rhombohedral CaCN2 (R-3m, #166) by HSE06, without spin-orbit coupling -> calculated photodiode band gap 4.82 eV
monoclinic In4(P2S6)3 (P21/c, #14) by Boltzmann equation in r2SCAN+rVV10 -> proportion of κL due to wave-like phonon tunnelling at 300 K (Boltzmann equation, r2SCAN) 8.37 %, mean phonon Γ/ω at 300 K (r2SCAN BTE) 2.06 %, direction-averaged lattice contribution to the thermal conductivity at 300 K from Boltzmann transport theory at the r2SCAN level 2.07 W/m-K
Zn3BeSe4 (P-43m) by r2SCAN -> shear modulus G 35 GPa, modulus of elasticity in tension 89 GPa
tetragonal Rb3MgH5 (I4/mcm, #140) by HSE06 -> calculated minimum direct energy gap 4.06 eV
B2 MgAg by r2SCAN -> E_f -0.21 eV/atom; vs expt.: formation enthalpy = -36.9 kJ/mol (at 273 K, by solution calorimetry)
orthorhombic MgCdSeS (Pca21, #29), temperature: 300 by r2SCAN -> lattice thermal conductivity along [001] at 300 K obtained by solving the BTE with r2SCAN force constants 5.90 W/m-K
Y2MgSn2 (P4/mbm) by r2SCAN -> mean atomic volume 26.4 Å3/atom
tetragonal Na2EuGeS4 (I-42m, #121), (310) slab by r2SCAN (remark: may be polar) -> surface formation energy 0.43 J m⁻²
rhombohedral CdGa4P4S (R3m, #160), (11-26) slab by r2SCAN -> surface formation energy 0.91 J m⁻²
hexagonal La3CSb (P63/mmc, #194) by r2SCAN -> mean atomic volume 27.6 Å3/atom
tetragonal MgMnTe2 (P-4m2, #115) by r2SCAN -> phonon mean free path at 50% cumulative lattice thermal conductivity at 300 K (BTE, r2SCAN) 274.9 nm, 4ph scattering rate Γ_4ph normalised by the total rate for heat-carrying modes at 300 K (BTE with r2SCAN force constants) 27.7 %
Ba3ZnNb2O9 (P-3m1) by r2SCAN -> pressure derivative of the highest zone-centre vibrational frequency 6.32 cm⁻¹ per GPa, mode Grüneisen parameter γi for the highest zone-centre optical mode 1.19, pressure coefficient of the highest-frequency Raman mode 5.61 cm⁻¹ per GPa, γ_min for Γ-point modes with ω > 50 cm⁻¹ 0.42, bulk modulus K under hydrostatic loading 148 GPa, ω_max(Γ) without LO-TO splitting 785 cm^-1; vs expt.: highest zone-centre phonon = 783.7 cm⁻¹ (powder, 295 K, Raman)
As4Se3 (Pnma) by r2SCAN -> shear modulus G 3 GPa, modulus of elasticity in tension 9 GPa
Cu3V4O12 (Im-3) by r2SCAN -> shear modulus G 127 GPa, modulus of elasticity in tension 325 GPa
trigonal Sr2RhC2 (P-3m1, #164) by r2SCAN -> magnetic moment per atom 0.00 μB per atom
chalcopyrite MgSiAs2 (I-42d, #122) by r2SCAN -> calculated EP at the smallest direct gap 0.00 eV
tetragonal Mg2HgCdSe4 (I-42m, #121) by r2SCAN+rVV10 -> lattice thermal conductivity along the a axis at 300 K from the Boltzmann transport equation with r2SCAN 2.21 W/m-K, lattice thermal cond. κ_latt ∥ b (T = 300 K, r2SCAN, Boltzmann eq.) 2.21 W/m-K, lattice thermal conductivity along [001] at 300 K obtained by solving the BTE with r2SCAN force constants 1.28 W/m-K, phonon mean free path at 50% cumulative lattice thermal conductivity at 300 K (BTE, r2SCAN) 14.8 nm, κL (avg., isotopically pure, 300 K, r2SCAN-BTE) 1.93 W/m-K, 4ph scattering rate Γ_4ph normalised by the total rate for heat-carrying modes at 300 K (BTE with r2SCAN force constants) 27.1 %
monoclinic Pd8Ge2Si (C2/m, #12), (010) slab by r2SCAN -> surface formation energy 1.47 J m⁻²
trigonal CdAs2O6 (P-31m, #162) by r2SCAN -> energy of the next band above the CBM at the same k-point, relative to the CBM 3.01 eV, minimum splitting between the top two valence bands near the VBM 0.00 eV, hole effective mass in the lightest direction 2.02 m_e, effective hole mass mh* along the direction of largest mass 2.12 m_e, energy separation between the VBM and the opposite-spin valence band edge 0.00 eV, separation ΔE between the top valence band and the next lower band at the hole band edge 0.29 eV
Y3GaO6 (Cmc21) by Boltzmann equation in r2SCAN -> proportion of κL due to wave-like phonon tunnelling at 300 K (Boltzmann equation, r2SCAN) 7.71 %, r2SCAN Boltzmann-transport lattice thermal conductivity anisotropy (highest/lowest direction) at 300 K 1.66, smallest principal value of the lattice thermal conductivity tensor at 300 K calculated with the r²SCAN functional 4.38 W/m-K, mean phonon Γ/ω at 300 K (r2SCAN BTE) 1.80 %, direction-averaged lattice contribution to the thermal conductivity at 300 K from Boltzmann transport theory at the r2SCAN level 5.75 W/m-K
Rh2Se3 (R-3m) by r2SCAN+rVV10 -> a-axis plasma frequency 2.88 eV, ħω_p,b 2.88 eV, ωp,c 2.34 eV, largest principal value of the plasma frequency tensor 2.88 eV
Tl2Hg3Te4 (C2/c) by r2SCAN+rVV10 -> density 8.67 g cm⁻³, decomposition energy ΔEd (compound minus competing phases) -17 meV atom⁻¹, atomization energy per atom 2.10 eV/atom
tetragonal Ga4GeSb2Te (I-4, #82), temperature: 300 by HSE06 -> phonon thermal conductivity along c at 300 K from Boltzmann transport calculations with the HSE06 hybrid functional 11.19 W/m-K, increase in lattice thermal conductivity on isotopic purification at 300 K (HSE06) 2.07 %
monoclinic LiErO2 by r2SCAN (remark: 4f levels left out) -> calculated band gap 4.87 eV